Simulation summary

compound; symmetry; system; lab value; theory; remark; result
La2In2SeS5; Cm; -; -; HSE06+D3; -; "ρ_calc 4.408 g/cm³; mean nearest-neighbour distance 2.592 angstrom; cell parameter a 19.81 angstrom; b-axis length 4.196 angstrom; c 7.275 angstrom; angle β between the conventional lattice vectors a and c 111.5 deg"
Si₂SnGe; C2/m; -; -; r2SCAN meta-GGA; doubtful: a label or description may not fit the structure that was computed; "ρ_calc 3.917 g/cm³; mean nearest-neighbour distance 2.544 angstrom; mean Sn-site bond distance (CN = 4) 2.794 angstrom"
TaNiGe; Imm2; -; -; r2SCAN meta-GGA; -; "ρ_calc 12.29 g/cm³; mean nearest-neighbour distance 2.422 angstrom; cell parameter a 3.855 angstrom; b-axis length 6.351 angstrom; c 6.891 angstrom; shortest Ni nearest-neighbor distance 2.278 angstrom"
Bi2Ge2O7; Fd-3m; +2.4% uniaxial strain along [001]; -; HSE06 hybrid DFT; -; "ρ_calc 8.525 g/cm³; mean nearest-neighbour distance 2.007 angstrom; minimum first-shell coordination distance d_min of O 1.921 angstrom; largest O–ligand distance in the first coordination shell 2.203 angstrom; mean ε_trans -0.695 %"
fcc argon; Fm3̄m; -; density = 1656 kg/m³, or 1.656 g/cm³ (solid, solid at low temperature), a = 5.3 Å (fcc); HSE06+D3; -; "ρ_calc 1.550 g/cm³; mean nearest-neighbour distance 3.926 angstrom; cell parameter a 5.552 angstrom; mean Ar-site bond distance (CN = 12) 3.926 angstrom"
CoAg₂; I4/mmm; -; -; DFT (PBEsol); -; "ρ_calc 10.37 g/cm³; mean nearest-neighbour distance 2.691 angstrom; cell parameter a 2.721 angstrom; c 11.88 angstrom; mean Ag-site bond distance (CN = 12) 2.773 angstrom"
Ga₄S₄TeSe; Cm; -; -; HSE06+D3; -; "ρ_calc 4.315 g/cm³; mean nearest-neighbour distance 2.340 angstrom; cell parameter a 21.19 angstrom; b-axis length 3.650 angstrom; c 6.127 angstrom; angle β between the conventional lattice vectors a and c 94.81 deg"
Ge2ZnO3; P21/m; -; -; r²SCAN+rVV10; -; "ρ_calc 5.056 g/cm³; mean nearest-neighbour distance 1.954 angstrom; cell parameter a 5.427 angstrom; b-axis length 4.011 angstrom; c 7.839 angstrom; angle β between the conventional lattice vectors a and c 95.26 deg"
Co₆In₂SnSb; P6̄m2; -; -; r2SCAN meta-GGA; -; "ρ_calc 8.583 g/cm³; mean nearest-neighbour distance 2.485 angstrom; cell parameter a 4.240 angstrom; c 10.23 angstrom; mean Co-site bond distance (CN = 11) 2.691 angstrom"
Cs₂NiF₅; P4/mmm; -; -; r2SCAN meta-GGA; -; "ρ_calc 4.177 g/cm³; mean nearest-neighbour distance 2.159 angstrom; cell parameter a 6.381 angstrom; c 4.096 angstrom; mean Ni-site bond distance (CN = 6) 1.892 angstrom"
In₄BiAs₂Sb; C2; -; -; r2SCAN meta-GGA; -; "ρ_calc 5.987 g/cm³; mean nearest-neighbour distance 2.729 angstrom; cell parameter a 6.381 angstrom; b-axis length 19.12 angstrom; c 12.82 angstrom; angle β between the conventional lattice vectors a and c 90.00 deg"
Cr₃Mo₃Ge₂; R32; -; -; r2SCAN meta-GGA; -; "ρ_calc 9.084 g/cm³; mean nearest-neighbour distance 2.435 angstrom; cell parameter a 6.735 angstrom; c 8.224 angstrom; mean Mo-site bond distance (CN = 14) 2.768 angstrom"
scandium oxide (Sc₂O₃); R3̄c; -; Sc2O3 (Ia-3): density = 3.86 g/cm³ (calculated theoretical (pore-free) density); DFT (PBEsol); -; "ρ_calc 3.957 g/cm³; mean nearest-neighbour distance 2.060 angstrom; cell parameter a 5.322 angstrom; c 14.15 angstrom; shortest Sc nearest-neighbor distance 2.060 angstrom"
NbIrSi; Pnma; -; a = 6.413, b = 3.795, c = 7.277 Å (diffraction, on the paper's own axes); r2SCAN meta-GGA; -; "ρ_calc 11.72 g/cm³; mean nearest-neighbour distance 2.493 angstrom; cell parameter a 6.436 angstrom; b-axis length 3.789 angstrom; c 7.282 angstrom; mean Nb-site bond distance (CN = 16) 3.004 angstrom"
ZrV₃; P4/nmm; -; -; DFT (PBEsol); -; "ρ_calc 6.592 g/cm³; mean nearest-neighbour distance 2.616 angstrom; cell parameter a 2.983 angstrom; c 13.82 angstrom; mean Zr-site bond distance (CN = 13) 3.123 angstrom"
Tl4C2Te5Se; C2; -; -; r2SCAN meta-GGA; -; "ρ_calc 6.705 g/cm³; mean nearest-neighbour distance 2.464 angstrom; cell parameter a 11.76 angstrom; b-axis length 7.249 angstrom; c 9.973 angstrom; angle β between the conventional lattice vectors a and c 114.8 deg"
CdHgTe₂; P4/mmm; -; -; r2SCAN meta-GGA; -; "ρ_calc 8.350 g/cm³; mean nearest-neighbour distance 3.037 angstrom; cell parameter a 4.313 angstrom; c 6.074 angstrom; mean Te-site bond distance (CN = 6) 3.046 angstrom"
Sr₂ZrPbO₆; Pmna; -; -; HSE06 hybrid DFT; -; "ρ_calc 6.666 g/cm³; mean nearest-neighbour distance 2.187 angstrom; cell parameter a 5.858 angstrom; b-axis length 8.255 angstrom; c 5.869 angstrom"
Cs₃KRb₂Te₆; Imm2; -; -; DFT (PBEsol); -; "ρ_calc 3.852 g/cm³; mean nearest-neighbour distance 3.264 angstrom; cell parameter a 6.639 angstrom; b-axis length 17.11 angstrom; c 10.43 angstrom; average Te-site bond length (first coordination sphere) 2.788 angstrom"
SrYLuF₈; C2/c; -; -; HSE06 hybrid DFT; -; "ρ_calc 5.757 g/cm³; mean nearest-neighbour distance 2.269 angstrom; cell parameter a 9.778 angstrom; b-axis length 10.23 angstrom; c 6.883 angstrom; angle β between the conventional lattice vectors a and c 122.4 deg"
Ru₇Ga₃; C2/m; -; -; r2SCAN meta-GGA; -; "ρ_calc 11.09 g/cm³; cell parameter a 12.51 angstrom; b-axis length 4.342 angstrom; c 5.212 angstrom; angle β between the conventional lattice vectors a and c 104.1 deg; mean Ru-site bond distance (CN = 12) 2.734 angstrom"
SrAu₃Al₂; P6/mmm; -; -; r2SCAN meta-GGA; -; "ρ_calc 9.956 g/cm³; mean nearest-neighbour distance 2.762 angstrom; cell parameter a 5.967 angstrom; c 3.962 angstrom; mean Au-site bond distance (CN = 8) 2.804 angstrom"
Hf5In2Sn; I4/mmm; -; -; r2SCAN meta-GGA; -; "ρ_calc 12.02 g/cm³; mean nearest-neighbour distance 3.093 angstrom; cell parameter a 4.374 angstrom; c 17.92 angstrom; mean Hf-site bond distance (CN = 12) 3.116 angstrom"
Mg₂Hg₃Zn₂S₇; R3m; -; -; HSE06 hybrid DFT; -; "ρ_calc 5.126 g/cm³; mean nearest-neighbour distance 2.439 angstrom; cell parameter a 4.028 angstrom; c 69.54 angstrom; mean S-site bond distance (CN = 4) 2.475 angstrom"